First-principles data

formula & symmetry & system & measured & theory & volume [Å³ per atom] \\
\hline
Pd$_4$Ni & Fmmm & - & - & HSE & 14.4 \\
orthorhombic LaInO3 & Pnma & - & volume = 13.97 Å³/atom (295 K, diffraction) & GGA-PBEsol & 13.9 \\
ZrSiP$_2$ & Pm & - & - & HSE & 16.7 \\
Co2Fe3 & C2/m & +2.4% biaxial strain in the (001) plane & - & MEAM (force field) & 11.9 \\
chalcopyrite CuInTe$_2$ & - & - & volume = 29.33 Å³/atom (diffraction) & SOGGA & 29.2 \\
Mg$_2$GeO$_4$ & Cmc2$_1$ & at p = 5 GPa & Mg2GeO4 (Fd-3m) at ambient pressure: volume = 10.01 Å³/atom (diffraction) & r²SCAN+D3(BJ) & 9.0 \\
Ru2CoAl4 & R-3m & - & - & optPBE-vdW & 14.5 \\
La$_3$AsS$_2$ & Immm & - & - & LDA & 25.5 \\
Cs$_2$RbAgF$_4$ & Immm & - & - & r²SCAN & 23.0 \\
SbGaO$_3$ & Pcca & - & - & GGA-PBEsol & 13.3 \\
MgSeF & C2/m & - & - & vdW-DF-cx & 19.5 \\
PbCu$_2$SiSe$_2$Te$_2$ & C2 & - & - & r²SCAN+rVV10 & 25.0 \\
BeCd$_4$S$_2$Se$_3$ & R3m & - & - & r²SCAN & 25.2 \\
CsRbCd$_2$P$_2$ & P4mm & under biaxial strain of +1.6% in the (001) plane & - & r²SCAN+D4+SOC & 29.0 \\
La$_2$NiSi$_3$ & Pmm2 & - & - & MS-PBEl & 20.9 \\
BaAg$_2$SiSe$_4$ & I222 & - & - & LDA & 24.4 \\